## rubidium gadolinium oxide (RbGdO₂) (space group R3̄m)
an estimate of Ce³⁺'s light (PBEsol ΔSCF and a learned potential's force constants) results
estimated ΔE_Stokes(Ce³⁺): 0.28 eV
estimated spectral width of each of the two luminescence bands of trivalent cerium at 300 K: 228 meV

## Y-Fe-Al compound Y₂Fe₃Al (space group R3̄m), (011̄5) surface
DFT-r2SCAN results
WF: 3.32 eV

## La-Mn-Sn compound La₃Mn₄Sn₄ (space group Immm)
DFT-r2SCAN results
magnetic moment: 0.00 μB/atom

## La₂Sn₂O₇ pyrochlore
r2SCAN+rVV10 results
heat of formation: -2.88 eV/atom
measured: formation enthalpy -3091 kJ/mol, or -2.912 eV/atom (drop solution calorimetry with the oxides' enthalpies)

## strontium zirconium oxide (SrZrO₃) (space group P6₃/mmc)
DFT-r2SCAN results
mean atomic volume: 14.8 Å^3/atom
measured: SrZrO3 (Pnma): volume 13.79 Å³/atom (diffraction)

## SmAsO₄ (space group I4₁/amd)
DFT-HSE06 results
remark: 4f levels left out
theoretical minimum direct band gap: 6.09 eV

## Be₈Ge₇CAs₄P₁₂ (space group P1)
r2SCANh results
heat of formation: -0.24 eV/atom

## Ta3AlC2 (space group P63/mmc)
DFT (LDA) results
mean atomic volume: 12.8 Å^3/atom
measured: volume 13.18 Å³/atom (293 K, diffraction)

## (2 0 1̄) Sb₂AsS₂ surface (space group C2/m)
r2SCAN+rVV10 results
ionization potential (IP): 4.52 eV

## cerium nickel boride (CeNiB₄) (space group I4/mmm), (2 1 1) surface, spin-restricted
r2SCAN+rVV10 results
surface energy γ: 2.64 J m⁻²

## Pt-In compound Pt₇In₃ (space group C2/m)
DFT-r2SCAN results
rigidity modulus: 53 GPa
modulus of elasticity: 147 GPa

## Ca5MnO6 (space group C2/m)
DFT-r2SCAN results
equilibrium crystal shape (ECS) elongation: 1.01
degree of flatness of the equilibrium particle shape: 1
area fraction of the dominant facet family in the Wulff shape: 67 %
area-averaged γ of the equilibrium crystal shape (ECS): 0.75 J m⁻²
formation energy of a 5 nm nanoparticle: -2.882 eV/atom
equilibrium morphology sphericity: 0.81

## K₂CuP₄O₁₂ (space group Cc)
DFT-r2SCAN results
remark: the magnetic order is undecided
magnetic moment: 0.05 μB/atom

## In-Bi compound In₅Bi₃ (space group I4/mcm)
DFT-PBEsol results
bulk elastic modulus: 46 GPa

## PdPS (space group Pbcn)
HSE06+D3 results
heat of formation: -0.56 eV/atom

## Y₂CrSbO₇ (space group Imma)
DFT-HSE06 results
heat of formation: -2.76 eV/atom

## Ba2NiSn6 (space group P-3m1)
DFT-r2SCAN results
rigidity modulus: 18 GPa
modulus of elasticity: 46 GPa

## β-Ge3N4 (space group P63/m)
DFT-r2SCAN results
mean atomic volume: 12.4 Å^3/atom

## barium bismuth hafnium oxide (BaBiHf₇O₁₆) (space group P1)
r2SCAN0 results
magnetic moment: 0.04 μB/atom

## niobium boride (Nb₅B₆) (space group Cmmm)
DFT-r2SCAN results
mean atomic volume: 10.8 Å^3/atom

## HfZr₃BN₃ (space group Pm3̄m)
DFT-r2SCAN results
mean atomic volume: 12.5 Å^3/atom

## Ni3Sn4 (space group C2/m)
DFT-r2SCAN results
bulk elastic modulus: 113 GPa

## strontium calcium fluoride (Sr₂CaF₆) (space group P3̄m1)
r2SCAN+rVV10 results
magnetic moment: 0.00 μB/atom

## AlTeBr (space group Pnnm)
r2SCAN+rVV10 results
rigidity modulus: 11 GPa
modulus of elasticity: 28 GPa